| crystal | space group | case | method | result | experimental value |
|---|---|---|---|---|---|
| Nb₃I₇ | P-1, No. 2 | - | hybrid DFT (HSE06) | calculated least direct gap 0.86 eV | - |
| BaSr₂Au₂Sb₂ | Immm, No. 71 | - | DFT-PBE | energy of formation -0.92 eV/atom | - |
| ScFe2Ir5 | I4/mmm | - | DFT-PBE | volume 14.2 Å³/atom | - |
| olivine LiFePO₄ | - | - | r2SCAN+U | calculated band gap 3.43 eV | - |
| LiLa₂CoO₆ | R-3, No. 148 | double counting: following, kelvin: 600 | PBEsol+DMFT at 600 K, paramagnetic | gap of the paramagnet by DMFT 0.4 eV; paramagnet's largest lasting local moment along one axis by DMFT 1.9 μB; largest instantaneous local moment along one axis by DMFT 2.24 μB | - |
| Rb₂AgVS₄ | Fddd, No. 70 | - | DFT-PBE | density 3.19 g/cm³; energy above competing phases -43 meV/atom; cohesive energy 3.69 eV/atom | - |
| CsLiF₂ | C2/c, No. 15 | - | DFT (r2SCAN) | volume 17.7 Å³/atom | volume 17.88 Å³/atom (diffraction) |
| orthorhombic La₂CuO₄ | - | transition: Néel | r2SCAN linear response, mean field | mean-field Néel temperature by linear response 462 K | - |
| Ce₃Ni₂Si₈ | Cmmm, No. 65 | - | DFT-PBE | net moment 0.09 μB/atom | - |
| MgHfF₆ | P312, No. 149 | - | r2SCAN0 | volume 16.2 Å³/atom | - |
| Na₂Ca₃Ta₂O₉ | R32, No. 155 | - | hybrid DFT (HSE06) | calculated least direct gap 5.36 eV | - |
| Pd₈PtSe | Cmmm, No. 65 | - | DFT-PBE | largest atomic moment 0.29 μB; magnetisation 0.06 T; size of the spin polarisation at Fermi level 16 %; lead of parallel spins over the best other order 0.0 meV per magnetic atom | - |